Calculated properties

r2SCAN+rVV10 run on Nb3 S2 Se4 Te2 W1 (#6) finished: mean distance from the Nb site to its 6 nearest neighbours = 2.593 Å
PBEsol run on RbBeP (P63/mmc) finished: formation energy = -0.38 eV/atom
PBEsol run on Ru6 Ta1 Ti5 (#65) finished: volume = 14.3 Å³/atom
HSE12s run on Co1 Fe1 Pd4 Si10 (#12) finished: calculated band gap = 0.00 eV
PBEsol run on VNi2Si (P21/m), at 10 GPa finished: reflectance at 589 nm = 58.84 %, refractive index at 589 nm = 3.665, extinction coefficient at 589 nm = 3.723, refractive index at 193 nm = 1.796, extinction coefficient at 193 nm = 1.988
LDA run on Mg1 Pb3 Se6 Sn2 (#156), +1% axial strain in the [11-20] direction finished: volume = 25.6 Å³/atom
PET-OMat-S (machine-learned potential) run on GdNb2Al4 (I4/mmm) finished: volume = 18.8 Å³/atom
rev-vdW-DF2 run on S7 Te1 W3 Zr1 (#156), under biaxial strain of +1.6% in the (0001) plane finished: density of states within about 0.4 eV of the Fermi level = 0.177 states/eV per atom, energy relative to the unstrained cell = 7.114 meV/atom, mean in-plane stress, positive in tension = 3.593 GPa
PBEsol run on Mn5 Pt1 (#65), +2.25% shear deformation between [001] and [100] finished: density of states within about 0.4 eV of the Fermi level = 1.004 states/eV per atom, energy relative to the unstrained cell = 4.164 meV/atom, shear stress = 5.063 GPa
HSE06 run on Au1 Ir2 Zr1 (#123) finished: density of states within about 0.2 eV of the Fermi level = 0.531 states/eV per atom, mean Fermi velocity = 5.240 10⁵ m/s
rSCAN run on Ti4MoAl3 (P4/mmm) (remark: doubtful: it includes the strain energy of another functional's geometry) finished: formation energy = -0.36 eV/atom
PBEsol run on Au1 Cl4 K1 (#14), +1.6% axial strain in the [010] direction finished: volume = 28.1 Å³/atom; vs experiment: unstrained Au1 Cl4 K1 (P21/c): volume 27.61 Å³/atom (diffraction)
PBEsol run on As1 Sc4 Te2 Ti1 (#10) (remark: not the ground state) finished: formation energy = -0.65 eV/atom
PBEsol run on CaSiF6 (R-3), +2% uniaxial strain along [0001] (remark: doubtful: the pseudopotential, basis or grid may have caused an error) finished: volume = 13.9 Å³/atom
PET-OMat-S (machine-learned potential) run on Co4ZnGaN2 (P-6m2) finished: shear modulus (Hill average) = 66.58 GPa, Young's modulus (Hill average) = 178.4 GPa, elastic constant C11 = 252.9 GPa, elastic constant C12 = 130.0 GPa, elastic constant C13 = 151.7 GPa, elastic constant C33 = 315.1 GPa
HSE06 run on As1 Fe3 (#223) (remark: doubtful: it includes the strain energy of another functional's geometry) finished: formation energy = -0.06 eV/atom
HSE06 run on hexagonal SrNiO3 (P63/mmc), +0.8% biaxial strain in the (11-20) plane finished: lattice constant a = 5.411 Å, lattice constant c = 4.771 Å, density = 5.367 g/cm³, mean distance to the nearest neighbour = 2.017 Å, shortest distance from Ni to its first shell of neighbours = 1.850 Å, longest distance from Ni to its first shell of neighbours = 1.851 Å; vs experiment: unstrained SrNiO3 (P63/mmc): a = 5.355, c = 4.86 Å
rVV10 run on C18H19Cl2FeN6O3S2 (Cc) (remark: doubtful: the run may have ended in a false, metastable or unconverged electronic or spin state) finished: net magnetic moment = 0.10 μB/atom
r2SCAN+D3(BJ) run on Li4H16PN3C4O12 (P1) finished: volume = 8.9 Å³/atom
PET-OMAD-S (machine-learned potential) run on Hg3 Se2 Sn2 Te3 (#44) finished: formation energy = -0.20 eV/atom
HSE06 run on N1 O2 Sr1 Ta1 (#46), ε_biax = -4.5% in the (001) plane, all other strains zero finished: mean distance to the nearest neighbour = 2.038 Å, shortest distance from Sr to its first shell of neighbours = 2.434 Å, longest distance from Sr to its first shell of neighbours = 3.092 Å
HSE06+D3 run on F4 Si1 (#15), under biaxial strain of -1% in the (001) plane finished: lattice constant a = 8.912 Å, lattice constant b = 4.380 Å, lattice constant c = 8.556 Å, density = 2.325 g/cm³, mean distance to the nearest neighbour = 1.564 Å, shortest distance from F to its first shell of neighbours = 1.564 Å; vs experiment: unstrained F4 Si1 (I-43m): density 2.18 g/cm³
r2SCAN+rVV10 run on Mo3 Re1 Se4 Te4 (#6), +1% axial strain in the [010] direction finished: volume = 23.1 Å³/atom
r2SCAN run on Al4 As1 Ga2 P5 (#8), ε_biax = +3% in the (001) plane, all other strains zero finished: hole mass (harmonic mean over directions) = 0.310 m_e, energy relative to the unstrained cell = 22.60 meV/atom, mean in-plane stress, positive in tension = 5.512 GPa
mBEEF run on As2 In4 Sr1 (#166), keeping the Li4SrAs2 lattice finished: calculated band gap = 0.00 eV
optPBE-vdW run on Bi1 Br1 Se1 (#11), keeping the BiSeCl lattice finished: calculated smallest direct gap = 1.384 eV; vs experiment: Bi1 Br1 Se1 (Pnma): smallest direct gap 1.54 eV (film, room-temperature photoluminescence peak)
PBEsol run on Cr1 Pt5 (#6) finished: volume = 14.7 Å³/atom
PBEsol run on Nd1 Pd2 Sn2 (#139), keeping the NdPd2Ge2 lattice finished: mean distance to the nearest neighbour = 2.641 Å, mean distance from the Sn site to its 5 nearest neighbours = 2.496 Å
WC run on Co2 Cr1 Mn1 Zr2 (#63) (remark: doubtful: it includes the strain energy of another functional's geometry) finished: formation energy = -0.25 eV/atom
SCAN+rVV10 run on C5 Mo1 Si3 Ta1 (#156) finished: volume = 11.5 Å³/atom
PET-MAD-S 1.6+D3(BJ) (machine-learned potential) run on S9 Sb2 Si3 (#176), under biaxial strain of +1% in the (0001) plane finished: volume = 26.0 Å³/atom
TM run on Cs2 F6 Pb1 (#225) finished: mean electron effective mass = 1.02 m_e